Crystal & Symmetry & Theory & Remark & Result & observed \\
\hline
Al$_{7}$P$_{2}$As$_{5}$ & R3m, no. 160 & GFN1-xTB (tight binding) & - & single-crystal elastic constant C44 26.17 GPa; Poisson's ratio (Voigt–Reuss–Hill average) 0.304; hardness (Vickers, empirical estimate) 4.624 GPa; longitudinal wave speed c$_{L}$ in a polycrystal 5.620 km/s; polycrystalline shear wave velocity 2.982 km/s; Debye temperature from elastic constants 356.6 K & - \\
B2 ScAl & - & GGA-PBE & - & single-crystal elastic constant C44 90.27 GPa; Poisson's ratio (Voigt–Reuss–Hill average) 0.270 & - \\
YScAlN$_{3}$ & P3m1, no. 156 & PET-MAD-S 1.6+D3(BJ) (machine-learned potential) & - & single-crystal elastic constant C44 136.8 GPa & - \\
LiBiZr$_{2}$O$_{6}$ & R3, no. 146 & SevenNet-0 (machine-learned potential) & - & single-crystal elastic constant C44 38.91 GPa; Poisson's ratio (Voigt–Reuss–Hill average) 0.286; longitudinal wave speed c$_{L}$ in a polycrystal 4.913 km/s; polycrystalline shear wave velocity 2.691 km/s; Debye temperature from elastic constants 373.7 K & - \\
Pb$_{3}$Ge$_{7}$ & R3m, no. 160 & PET-OMAD-S (machine-learned potential) & - & single-crystal elastic constant C44 17.64 GPa; Poisson's ratio (Voigt–Reuss–Hill average) 0.315; longitudinal wave speed c$_{L}$ in a polycrystal 3.321 km/s; polycrystalline shear wave velocity 1.727 km/s; Debye temperature from elastic constants 189.3 K & - \\
Zn$_{2}$NCl & P3m1, no. 156 & PET-MAD-S 1.6+D3(BJ) (machine-learned potential) & - & single-crystal elastic constant C44 18.66 GPa; Poisson's ratio (Voigt–Reuss–Hill average) 0.267 & - \\
NaAgCl$_{2}$ & P4/mmm, no. 123 & MACE-MPA-0+D3(BJ) (machine-learned potential) & - & single-crystal elastic constant C44 9.51 GPa; Poisson's ratio (Voigt–Reuss–Hill average) 0.346; longitudinal wave speed c$_{L}$ in a polycrystal 3.658 km/s; polycrystalline shear wave velocity 1.777 km/s; Debye temperature from elastic constants 214.2 K & - \\
In$_{2}$Ga$_{3}$AlP$_{6}$ & P3m1, no. 156 & SevenNet-l3i5 (machine-learned potential) & - & single-crystal elastic constant C44 31.51 GPa; Poisson's ratio (Voigt–Reuss–Hill average) 0.262; hardness (Vickers, empirical estimate) 5.387 GPa; longitudinal wave speed c$_{L}$ in a polycrystal 5.260 km/s; polycrystalline shear wave velocity 2.989 km/s; Debye temperature from elastic constants 350.0 K & - \\
Mo2Ag2Cu & I4mm & EAM (force field) & doubtful: it relaxed to a cell whose proportions differ from the given one's by over 8% & single-crystal elastic constant C44 60.18 GPa & - \\
Ir$_{2}$NiCu & P$\bar{6}$m2, no. 187 & SevenNet-0 (machine-learned potential) & - & single-crystal elastic constant C44 48.06 GPa; Poisson's ratio (Voigt–Reuss–Hill average) 0.377; longitudinal wave speed c$_{L}$ in a polycrystal 4.414 km/s; polycrystalline shear wave velocity 1.964 km/s; Debye temperature from elastic constants 280.2 K & - \\
Cd$_{3}$HgS$_{3}$Se & P3m1, no. 156 & GGA-PBE & - & single-crystal elastic constant C44 13.44 GPa; Poisson's ratio (Voigt–Reuss–Hill average) 0.358; longitudinal wave speed c$_{L}$ in a polycrystal 3.627 km/s; polycrystalline shear wave velocity 1.706 km/s; Debye temperature from elastic constants 190.0 K & - \\
MoFeGe & P-62m & PET-OMat-S (machine-learned potential) & not the ground state & single-crystal elastic constant C44 79.73 GPa & - \\
SnGe$_{3}$Te$_{4}$ & R$\bar{3}$m, no. 166 & GGA-PBEsol & - & single-crystal elastic constant C44 62.06 GPa; Poisson's ratio (Voigt–Reuss–Hill average) 0.204; longitudinal wave speed c$_{L}$ in a polycrystal 4.034 km/s; polycrystalline shear wave velocity 2.459 km/s; Debye temperature from elastic constants 269.5 K & Ge0.75Sn0.25Te (alloy, R3m): longitudinal speed of sound = 3 km/s (resonant ultrasound spectroscopy), transverse speed of sound = 1.6 km/s (resonant ultrasound spectroscopy); SnGe3Te4 (alloy, R3m): Poisson's ratio = 0.29 (resonant ultrasound spectroscopy at room temperature) \\
CoNi$_{3}$Sn$_{8}$ & P4/mmm, no. 123 & SevenNet-l3i5 (machine-learned potential) & - & single-crystal elastic constant C44 13.80 GPa & - \\
SnGe2SeTe2 & P-3m1 & PET-OMat-S (machine-learned potential) & - & single-crystal elastic constant C44 43.45 GPa; Poisson's ratio (Voigt–Reuss–Hill average) 0.258; longitudinal wave speed c$_{L}$ in a polycrystal 3.656 km/s; polycrystalline shear wave velocity 2.089 km/s; Debye temperature from elastic constants 229.4 K & - \\
V & Im-3m & RPBE & - & single-crystal elastic constant C44 30.14 GPa; Poisson's ratio (Voigt–Reuss–Hill average) 0.394; longitudinal wave speed c$_{L}$ in a polycrystal 6.059 km/s; polycrystalline shear wave velocity 2.537 km/s; Debye temperature from elastic constants 355.4 K & C44 = 42.6 GPa (single crystal), Poisson's ratio = 0.36 (bcc), longitudinal speed of sound = 6 km/s (polycrystal, 293 K), transverse speed of sound = 2.8 km/s (isotropic average of ultrasonic elastic constants of Katahara et al.), Debye temperature = 380 K (low-temperature value) \\